* TaNbO₅ [Pmn2₁], biaxially strained by -1.5% in the (001) plane: PBEsol effective mass of electrons 0.49 m_e
* TiWAl4 [Amm2]: MACE-MPA-0 (machine-learned potential) volume per atom 15.3 Å3/atom
* 1T-TaS₂ [P3̄m1]: LDA volume per atom 17.7 Å3/atom; vs expt.: TaS2 (Fmm2): volume 35.06 Å³/atom (diffraction)
* IrCoSi₄ [P4/mmm]: r2SCAN volume per atom 13.8 Å3/atom
* ordered Zn₀.₅Hg₀.₅Te [P4̄m2], biaxially strained by +1.5% in the (001) plane: LDA E_strain 2.095 meV/atom, mean in-plane normal stress in the tension-positive convention 0.721 GPa
* GaInO₃ [P6₃/mmc]: PBEsol effective mass of electrons 0.18 m_e
* YScN₂ [P2/m]: WC (remark: doubtful: it includes the strain energy of another functional's geometry) total-energy difference E − E(ordered C2/m) 27.86 meV/atom
* Ta₂O₅ [Pmm2], [001], [100] shear strain component = +2.25%: r2SCAN effective mass of electrons 0.59 m_e
* RuRh [C2]: AM05 DOS within ~0.2 eV of EF 0.912 states/eV per atom
* ordered Ge₀.₅Si₀.₅O₂ [P2₁], biaxially strained by -0.5% in the (001) plane: PBEsol E_strain 0.102 meV/atom, mean in-plane normal stress in the tension-positive convention -0.238 GPa
* Sn₂HfGeN₄ [Cm]: r2SCAN hole eff. mass (directional harmonic avg.) 0.528 m_e
* GePbCSn [P3m1]: r2SCAN DOS within ~0.2 eV of EF 0.295 states/eV per atom